Computed values

r2SCAN+rVV10 predicts that a freestanding sheet of PtTa2S2Se4 (remark: doubtful) has a work function of 5.47 eV.
LDA gives a thin (010)-oriented layer of Ta2O5 (approximately 13 Å thick, with Se on the outermost O sites) a work function of 4.63 eV.
LDA predicts that the (100) surface of Tl2PbSnTe4 (C2/m) (22.2 Å film) has a work function of 4.43 eV.
HSE06 gives orthorhombic PdSeS(100) (Pca21) (thickness t = 11.4 Å) a work function of 5.49 eV.
Experiment gives WN (phase not stated) a work function of 5 eV (capacitor top electrode material). rev-vdW-DF2 predicts that δ-WN(11-20) (thickness t = 7.1 Å) has a work function of 4.79 eV.
PBE gives the (100) surface of LaAuAl3 (I4mm) (6.5 Å film) a work function of 3.91 eV.
PBE predicts that the (010) surface of VMo3 (Cmmm) (6.6 Å film) has a work function of 4.42 eV.
revTPSS predicts that marcasite-type RuSb2(100) (Pnnm) (thickness t = 12.0 Å) has a work function of 4.57 eV.
r2SCAN+SOC predicts that a freestanding sheet of orthorhombic TaWS4 (Pmma) (4 layers thick) has a work function of 6.00 eV.
PBEsol predicts that a thin (10-10)-oriented layer of MoC (approximately 8 Å thick, with As on the outermost C sites) has a work function of 4.98 eV.
rSCAN predicts that a thin (0001)-oriented layer of Sc2O3 (approximately 7 Å thick, with Se on the outermost O sites) (remark: doubtful) has a work function of 4.91 eV.
r2SCAN gives a thin (11-20)-oriented layer of AsP (approximately 9 Å thick, with Si on the outermost As sites) a work function of 5.08 eV.
PBEsol predicts that orthorhombic PtCuO2(110) (Pmna) (thickness t = 4.9 Å) has a work function of 5.13 eV.
PBE predicts that a freestanding sheet of monoclinic TaPtAs2Br2 (Pm) (thickness 1 layer) (remark: doubtful) has a work function of 4.73 eV.
PBEsol gives the (001) surface of Ni3Sn4 (C2/m) (10.0 Å film) a work function of 4.37 eV.
PBEsol gives monoclinic ordered W0.5Mo0.5Si2(100) (C2/m) (thickness t = 15.6 Å) a work function of 4.50 eV.
In the lab, TaN (phase not stated) shows a work function of 4.3 eV (film, approximate, gate metal). optB86b-vdW predicts that the (11-20) surface of θ-TaN (P-6m2) (7.3 Å film) has a work function of 4.65 eV.
r2SCAN gives tetragonal HfNbO4(001) (I41/a) (thickness t = 7.8 Å) a work function of 3.57 eV.
When Zr (P63/mmc) is measured, the work function is 4.05 eV (thermionic). PBE predicts that α-Zr(10-10) (P63/mmc) (thickness t = 8.3 Å) has a work function of 4.53 eV.
PBEsol predicts that the (100) surface of W2MoSi6 (C2/m) (3.9 Å film) has a work function of 4.50 eV.
Experimentally, RuO2 (P42/mnm) has a work function of 4.95 eV (uniformly oxidised above 600 C). PBE predicts that rutile-type RuO2(001) (thickness t = 9.3 Å) has a work function of 4.40 eV.
PBE gives the (010) surface of Ru3Rh (Pmmn) (4.3 Å film) a work function of 5.06 eV.
PBE predicts that the (110) surface of β-LiPb (Pm-3m) (7.6 Å film) has a work function of 3.91 eV.
PBEsol predicts that orthorhombic Hf2CSi(100) (Pmn21) (thickness t = 4.8 Å) has a work function of 3.63 eV.
LDA predicts that a freestanding sheet of alpha-TiCl3 (3 layers thick) has a work function of 5.39 eV.
PBE+D3(BJ) gives a freestanding sheet of rhombohedral PbHfNP (R3m) (3 layers thick) (remark: doubtful) a work function of 5.01 eV.
PBE predicts that the (001) surface of WMo2Si6 (C222) (19.7 Å film) has a work function of 4.19 eV.
PBE predicts that Sb substituting for Te (site 2 of 2) in a sheet of Ge4Te3Se (16.7% Sb) (remark: doubtful) has a work function of 4.26 eV.
Measurements on Ti (P63/mmc) find a work function of 4.45 eV ((0001) face). PBEsol predicts that the (0001) surface of Ti (P6/mmm) (9.3 Å film) has a work function of 3.38 eV.
LDA predicts that I on the Se site (next to 2 Ti and 1 Zr) in a sheet of ZrTiSe2Te2 (dopant: I, 12.5%) has a work function of 5.16 eV.
PBE+D3(BJ) predicts that a freestanding sheet of monoclinic TiSnSSe3 (Pm) (thickness 1 layer) has a work function of 5.74 eV.
PBE gives tetragonal Hf2VRh(110) (P4/mmm) (thickness t = 6.8 Å) a work function of 4.44 eV.